marcasite iron ditelluride; r2SCAN+rVV10; μ_spin(Fe): 0.00 μB
Cr5Ge3 in #140; rev-vdW-DF2 (remark: in its own antiferromagnetic order); magnetic moment per atom: 0.00 Bohr magnetons per atom
zirconium silicon sulfide (ZrSiS) in #129; r2SCAN, Reuss's bound at 300 K; bulk elastic modulus: 126 GPa; vs experiment: bulk modulus = 141 GPa (tetragonal PbFCl-type, high-pressure synchrotron XRD)
Cs2MgGe3Se8 in #19, on the r2SCAN+rVV10 structure; r2SCAN0; calculated band gap: 3.36 eV; vs experiment: band gap = 2.04 eV (orthorhombic)
spinel-type potassium tetracyanozincate; DFT-PBEsol; bulk elastic modulus: 18 GPa
B2 YIr in Pm-3m; DFT-PBE; lattice constant a: 3.431 Å; vs experiment: a = 3.4 Å
CsInTe2 in #15, on the r2SCAN+rVV10 structure; G₀W₀@r2SCAN, plus r2SCAN's shift by spin-orbit coupling; calculated minimum vertical gap between the valence and conduction bands: 2.62 eV
beryllium aluminum silicate (Be3Al2Si6O18) in #192; PBE0; static relative permittivity: 5.3; vs experiment: static permittivity = 6.31 (beryl, at about 100 Hz, electrostatic force method)
nickel carbonate (NiCO3) in #167; vdW-DF3-opt2; μ_spin(Ni): 1.52 μB; vs experiment: ordered moment = 1.9 μB (for Ni, at 4.5 K, by neutron diffraction, on a powder)
ZnAl2O4 spinel in Fd-3m; BLYP; top Γ-point phonon frequency ν_max with the long-range dipole-dipole (LO-TO) correction: 778 cm-1
Ru2Ge3 in P-4c2; BEEF-vdW; lattice constant a: 5.804 Å; c-axis length: 9.388 Å; vs experiment: a = 5.67, c = 9.184 Å (diffraction)
tephroite (manganese orthosilicate); r2SCANh; elastic constant C33: 261 GPa; elastic constant C44: 53.6 GPa; elastic constant C66: 43.3 GPa